Simulation summary

PW91 gives Sn2GeSi [P-4m2] (+0.5% biaxial strain in the (001) plane) a computed bandgap energy of 0.00 eV.
SevenNet-0 (machine-learned potential) gives rhombohedral RuCo2Ni2Si10 [R-3m, no. 166] (-1% equibiaxial strain in (0001)) an atomic volume of 13.4 Å3/atom.
DFT-LDA predicts that hexagonal BaCuP [P63/mmc, no. 194] has an average DOS within approximately ±0.2 eV of the Fermi level of 0.217 states/eV per atom.
GGA-PBE gives NbNi3 [Pmmn] (-0.75% biaxial strain in the (001) plane) an average DOS within approximately ±0.2 eV of the Fermi level of 0.632 states/eV per atom.
r²SCAN+rVV10 predicts that hexagonal MgSnSeTe [P-6m2, no. 187] (at 0.5 gigapascals) has an a-axis length of 4.460 Å, a c-axis lattice parameter of 16.16 Å, a mass per unit volume of 4.170 g/cm3, an average nearest-neighbor distance of 2.711 Å, a shortest Mg–neighbor distance in the first coordination shell of 2.661 Å and a largest Mg–ligand distance in the first coordination shell of 2.696 Å.
GGA-PBEsol predicts that rhombohedral InBSb2 [R3m, no. 160] (at 2 gigapascals) has an average band velocity magnitude at E_F of 7.511 10⁵ m/s.
GGA-PBE predicts that tetragonal TaSiGe2 [P-4m2, no. 115] has an atomic volume of 24.0 Å3/atom.
CHGNet 0.3.0 (machine-learned potential) gives cubic manganese dioxide [Fd-3m, no. 227] (remark: not the ground state) an atomic volume of 11.8 Å3/atom. In the lab, MnO2 (P42/mnm) shows a volume of 9.24 Å³/atom (diffraction).
PBE+D3(BJ) predicts that trigonal MoTiS4 [P-3m1, no. 164] (-1.5% equibiaxial strain in (0001)) (remark: doubtful: the average over energy may be far from the value at the Fermi level itself, and can even change the other way) has an average DOS within approximately ±0.4 eV of the Fermi level of 0.192 states/eV per atom.
GGA-PBE predicts that rhombohedral Mg2ZrTiS6 [R3, no. 146] (uniaxially strained by -1% along [11-20]) has an average lateral strain of 0.316 %.
r²SCAN gives NiAs-type PtSn [P63/mmc] a density of states at the Fermi level of 0.345 states/eV per atom and an average band velocity magnitude at E_F of 10.44 10⁵ m/s.
GGA-PBEsol gives trigonal SnSi3 [P-3m1, no. 164] an atomic volume of 23.3 Å3/atom.
DFT-LDA predicts that rocksalt yttrium bismuthide [Fm-3m, no. 225] (remark: without LO-TO splitting) has a top zone-centre optical mode of 152 1/cm.
PBE0@PBE gives Li2TaNbO6 [R-3] (+2.4% biaxial strain in the (0001) plane) a computed bandgap energy of 5.31 eV.
PET-OMAD-S (machine-learned potential) predicts that cubic MoTi [Pm-3m, no. 221] has a longitudinal sound speed in the polycrystalline material of 4.856 km s⁻¹, a S-wave velocity of the polycrystalline material of 1.497 km s⁻¹ and a θ_D from elastic constants of 204.6 K.
GGA-PBE predicts that trigonal MgZnO2 [P3m1, no. 156] (+3.6% equibiaxial strain in (0001)) (remark: without LO-TO splitting) has a top zone-centre optical mode of 488 1/cm.